According to r2SCAN, SmPd₅Si [P4/mmm] has an incompressibility of 151 GPa. According to r2SCAN, Co₂Ni₂Pt [I4/mmm] has an incompressibility of 223 GPa. According to r2SCAN, Pd₄B [Fdd2] has an incompressibility of 175 GPa. At the r2SCAN level, MoN (molybdenum mononitride) [Pnma] shows an incompressibility of 350 GPa. Measurements on MoN (P63mc) find a bulk modulus of 345 GPa (powder, synchrotron X-ray diffraction in a diamond anvil cell). According to r2SCAN, Sc₂Zr₃Ge₅ [Cmcm] has an incompressibility of 115 GPa. According to r²SCAN+rVV10, Na5WSbSe8 [I-4m2] has an incompressibility of 21 GPa. At the r2SCAN level, RbAl₉Ti₂O₁₈ [P3̄m1] shows an incompressibility of 50 GPa. According to r²SCAN+rVV10, Ra₅Hg₃Sb [Cmmm] has an incompressibility of 21 GPa. According to r2SCAN, V₁₄N₁₅ [P6̄m2] has an incompressibility of 336 GPa. According to r²SCAN+rVV10, Rb₄Y₂CdHfO₈ [C2/m] has an incompressibility of 94 GPa. At the r2SCAN level, VNiB₃ [Cmcm] shows an incompressibility of 287 GPa. At the r2SCAN level, Zr₁₅Co₁₃Bi₁₅ [R3m] shows an incompressibility of 124 GPa. At the r2SCAN level, Ba5Al4Ge2O7 [P-31c] shows an incompressibility of 54 GPa. At the r²SCAN+U level, BaSr₇Cu₄(NO₄)(AsO₄)₇ [Pm] shows an incompressibility of 65 GPa. At the r2SCAN level, Ru₂GaAlGe [I4₁/amd] shows an incompressibility of 199 GPa. According to r2SCAN, Zr₄N₅ [C2/m] has an incompressibility of 217 GPa.